Au-In-Sn-Bi compound Au3InSnBi in R3, no. 146
functional: DFT (r2SCAN)
mean atomic volume: 23.4 Å3/atom

CaPtGeSi2 in Fmm2, no. 42
functional: DFT (r2SCAN)
mean atomic volume: 18.4 Å3/atom

rubidium potassium iridium bromide (Rb2KIrBr6) in Fm-3m, no. 225
functional: PET-OMAD-S (machine-learned potential)
mean atomic volume: 33.4 Å3/atom

Ga2SbAs in R3m, no. 160, 4 + 4 superlattice
functional: PET-OMat-S (machine-learned potential)
mean atomic volume: 26.9 Å3/atom

CaHf2Pt2 in I4/mmm
functional: MS-B86bl
mean atomic volume: 22.5 Å3/atom

Nb-W compound Nb5W in C2/m, no. 12
functional: hybrid DFT (HSE06)
mean atomic volume: 17.4 Å3/atom

Co2Fe3 in C2/m, -2.4% biaxial strain in the (001) plane
functional: DFT (r2SCAN)
mean atomic volume: 11.1 Å3/atom

lithium indium bismuth telluride (Li2InBiTe4) in P2/m, no. 10
functional: hybrid DFT (HSE06)
mean atomic volume: 28.2 Å3/atom

Zn2SnSiN4 in I-4, no. 82, -1% biaxial strain in the (001) plane
functional: DFT (PBEsol)
mean atomic volume: 11.6 Å3/atom

rocksalt lead monoselenide
functional: PET-MAD-S 1.6 (machine-learned potential)
mean atomic volume: 29.6 Å3/atom
expt.: volume = 28.67 Å³/atom (298 K, diffraction)

CaZnOS in P63mc, -1.5% uniaxial strain along [11-20]
functional: MACE-MPA-0 (machine-learned potential)
mean atomic volume: 17.6 Å3/atom

Cu2Te2S in C2/m, no. 12, +3% biaxial strain in the (001) plane
functional: DFT (r2SCAN)
mean atomic volume: 23.0 Å3/atom